First-principles data

Cd2SeTe (space group P3m1, trigonal), (11-20) face, 4.5 Å thin film by MS2 → ionization potential 5.86 eV
rhombohedral MoS2, isolated sheet, 2 ML by LAK (remark: doubtful) → electron affinity 4.46 eV [experimental value: MoS2 (P63/mmc): electron affinity = 4 eV]
Hf3S5Te, isolated sheet by PBE (remark: doubtful) → ionization potential 5.10 eV
Ga2O3 (space group R-3, rhombohedral), (11-20) face, 10.2 Å thin film by PBE → ionization potential 7.64 eV
HfTiO4 (space group P2/c, monoclinic), (001) face, 10.2 Å thin film by r²SCAN → surface energy 1.53 J/m2
WMoS4 (space group Pmmn, orthorhombic), isolated sheet, 2 ML by rev-vdW-DF2 → calculated band gap 1.29 eV [experimental value: WMoS4 (alloy, P63/mmc): band gap = 2.2 eV (1 layer, 300 K, scanning tunnelling spectroscopy)]
PbSnS2 (space group R-3m, rhombohedral) by PET-OMAD-S (machine-learned potential) → volume 24.6 Å³/atom
α-CsCl (space group Pm-3m, cubic), (110) face, 8.6 Å thin film by revPBE (remark: doubtful: it includes the strain energy of another functional's geometry) → surface energy 0.05 J/m2
β-Si3N4 by SCAN → calculated band gap 4.92 eV [experimental value: Si3N4 (amorphous): band gap = 5.0 eV (stoichiometric)]
TaSiC2 (space group P3m1, trigonal), As replacing C (As_{C}) (site 1 of 6), site fraction 1/24 by PBE → substitution energy 1.49 eV
KLaTi2O6 (space group P4/mmm, tetragonal), Cl replacing O (Cl_{O}) (site 3 of 3), 8.33% Cl-doped by PBE0 (remark: doubtful) → calculated widest gap near the Fermi level 3.151 eV, net spin moment of the cell 0.000 μB, largest spin moment on one atom 0.000 μB
rutile HfO2 (space group P4_2/mnm, tetragonal), (001) face, 9.6 Å thin film by PBEsol → ionization potential 6.05 eV